Simulation summary

Q: What does DFT (r2SCAN) give for TiSc2Na3Se6 (P-3m1, No. 164)?
A: The K_0 is 49 GPa.

Task: estimate the r2SCAN+U+rVV10 result for Ti2Tl2O7 (Fd-3m, No. 227).
Answer: formation energy -2.14 eV atom⁻¹

Task: estimate the DFT (r2SCAN) result for Pd2FeGa (I4/mmm).
Answer: volume per atom 14.1 A^3/atom

Task: estimate the r2SCAN+U result for Cu3FeRh4O9 (P-6m2).
Answer: energy gain of the lowest magnetic state found (collinear or noncollinear) over the trial's own order 26.8 meV per magnetic atom, non-collinear energy gain ΔE at fixed cell and atomic positions 26.6 meV per magnetic atom and energy lowering from the most stable collinear to a non-collinear spin structure 22.9 meV per magnetic atom

Q: What does DFT (r2SCAN) give for Ga2SiO3 (P63/mmc, No. 194) (spin-restricted)?
A: The crystallographic density D_x is 3.45 g/cm^3 and the atomization energy per atom is 5.07 eV atom⁻¹.

Q: What does r2SCAN+rVV10 give for Sn2BeN2 (P21, No. 4)?
A: The volume per atom is 14.2 A^3/atom.

Task: estimate the DFT (r2SCAN) result for GeS (P213).
Answer: calculated direct band gap 2.27 eV
Experiment gives GeS (Pnma) a smallest direct gap of 1.6 eV (single crystal, room-temperature absorption).

Task: estimate the DFT (r2SCAN) result for MoHf3Mg (Pm-3m, No. 221).
Answer: crystallographic density D_x 10.58 g/cm^3, energy relative to competing phases 224 meV/atom, atomization energy per atom 5.11 eV atom⁻¹ and density of states at the Fermi level 0.88 per eV per atom

Task: estimate the DFT (r2SCAN) result for TcLiO3 (R3c, No. 161).
Answer: volume per atom 9.8 A^3/atom

Task: estimate the r2SCAN+rVV10 result for Cu7Ge8Sb5S24(01-1) (P1, No. 1) (remark: may be polar).
Answer: surface energy 0.43 J/m²

Task: estimate the DFT (r2SCAN) result for AlPdAg2 (F-43m, No. 216).
Answer: crystallographic density D_x 9.17 g/cm^3, energy relative to competing phases 201 meV/atom, atomization energy per atom 3.62 eV atom⁻¹ and density of states at the Fermi level 0.30 per eV per atom

Task: estimate the DFT (r2SCAN) result for VAlAg4O6 (Pmn21, No. 31).
Answer: magnetization M 0.00 μB per atom

Task: estimate the DFT (r2SCAN) result for YCa2P (P3m1, No. 156).
Answer: largest site-resolved magnetic moment 0.06 Bohr magnetons, magnetisation μ_0M 0.01 T and magnitude of the spin polarisation P at the Fermi energy 35 %

Q: What does DFT (r2SCAN) give for VBeCsS3 (P21/m, No. 11)?
A: The formation energy is -1.31 eV atom⁻¹.

Q: What does hybrid DFT (HSE06) give for W2V2O9 (R-3c, No. 167)?
A: The largest site-resolved magnetic moment is 1.47 Bohr magnetons, the magnetisation μ_0M is 0.00 T and the energy by which FM order is favored over the best competing order is -63 meV per magnetic atom.

Task: estimate the DFT (r2SCAN) result for Hf3O5 (P-1, No. 2).
Answer: magnetization M 0.00 μB per atom

Q: What does DFT (r2SCAN) give for Be12Sb4O21 (P1)?
A: The crystallographic density D_x is 4.52 g/cm^3, the energy relative to competing phases is -5 meV/atom and the atomization energy per atom is 5.54 eV atom⁻¹.

Task: estimate the r2SCAN+U result for Rh2AlFeO6 (Pmma, No. 51).
Answer: stabilisation energy of spiral magnetic order with respect to the lowest-energy collinear order 0.0 meV per magnetic atom, proportion of the spin-twist energy penalty cancelled by competing interactions 20 %, deviation from collinearity of the nearest mutually rotated spins in the spin spiral 0.00 deg and spin-spiral twist rate q 0 ° per nm

Task: estimate the DFT (r2SCAN) result for Zn3CaS4 (P3m1, No. 156).
Answer: volume per atom 20.8 A^3/atom

Task: estimate the DFT (r2SCAN) result for SnFeNb (F-43m, No. 216).
Answer: shear modulus of elasticity 74 GPa and E-modulus 187 GPa

Task: estimate the DD-r2SCANH with spin-orbit coupling result for Ra2Ba4Au3Sb3 (P-3m1).
Answer: calculated energy band gap 1.09 eV

Q: What does r2SCAN+U give for LiFeAsO4 (Pc)?
A: The calculated direct band gap is 2.23 eV.

Task: estimate the DFT (r2SCAN) result for AuPtDy(021) (Cmcm, No. 63).
Answer: surface energy 1.29 J/m²

Q: What does DFT (r2SCAN) give for ZrCu2O5 (P21/m, No. 11)?
A: The calculated energy band gap is 0.70 eV.

Task: estimate the r2SCAN+rVV10 result for Mg4InPSe4 (P3m1).
Answer: volume per atom 21.4 A^3/atom

Task: estimate the optB86b-vdW result for SrB2O5H2 (P21/c, No. 14).
Answer: calculated energy band gap 5.64 eV

Task: estimate the DFT (r2SCAN) result for RbSrSnNbO6 (F-43m).
Answer: volume per atom 13.3 A^3/atom

Task: estimate the DFT (r2SCAN) result for Ir2Cr (P4/mmm, No. 123) (spin-restricted).
Answer: crystallographic density D_x 18.14 g/cm^3, atomization energy per atom 6.00 eV atom⁻¹ and density of states at the Fermi level 1.157 per eV per atom

Q: What does DFT (PBEsol) give for FeMo3(211) (Pm-3n, No. 223)?
A: The work function Φ is 4.35 eV.

Task: estimate the r2SCAN+rVV10 result for (C6H16O3N2)Cl2·H2O (P1, No. 1).
Answer: shear modulus of elasticity 8 GPa and E-modulus 21 GPa

Q: What does G₀W₀@r2SCAN (with r2SCAN's spin-orbit coupling added) give for AlGeTe (R-3m)?
A: The calculated lowest direct G₀W₀ quasiparticle gap including SOC is 1.32 eV and the calculated minimum direct gap minus fundamental gap from G0W0 with spin-orbit coupling is 0.00 eV.

Q: What does DFT (r2SCAN) give for BeB2C4 (Cm, No. 8)?
A: The shear modulus of elasticity is 132 GPa and the E-modulus is 319 GPa.